Computed values

Calculations on CaHF in F-43m with DFT-HSE06 yield a length of lattice vector a of 5.454 Å, a crystallographic density D$_{x}$ of 2.460 g cm⁻³ and a mean nearest-neighbour (NN) spacing of 2.362 Å.
With DFT-r2SCAN, we obtain for AlN in R3m, rhombohedral a length of lattice vector a of 3.094 Å, a c-axis length of 37.65 Å, a crystallographic density D$_{x}$ of 3.271 g cm⁻³ and a mean nearest-neighbour (NN) spacing of 1.889 Å. Measurements on AlN (hexagonal, P63mc) find a density of 3.26 g/cm³ (theoretical).
With DFT-PBEsol, we obtain for Fe2CoNiB4 in Amm2 (-0.5% biaxial strain in the (010) plane) a length of lattice vector a of 5.983 Å, a lattice parameter b of 2.846 Å, a c-axis length of 7.191 Å, a crystallographic density D$_{x}$ of 7.393 g cm⁻³, a mean nearest-neighbour (NN) spacing of 1.943 Å and a minimum first-shell distance around B of 1.814 Å.
With DFT-r2SCAN, we obtain for perovskite BiInO$_{3}$ in Pna2$_{1}$, orthorhombic (ε$_{biax}$ = +1.5% in the (100) plane) a length of lattice vector a of 5.894 Å, a lattice parameter b of 5.722 Å, a c-axis length of 8.542 Å, a crystallographic density D$_{x}$ of 8.573 g cm⁻³, a mean nearest-neighbour (NN) spacing of 2.160 Å and a minimum first-shell distance around O of 2.149 Å. Experimentally, BiInO3 (Pna21) has a = 5.955, b = 5.602, c = 8.386 Å (diffraction, on the paper's own axes).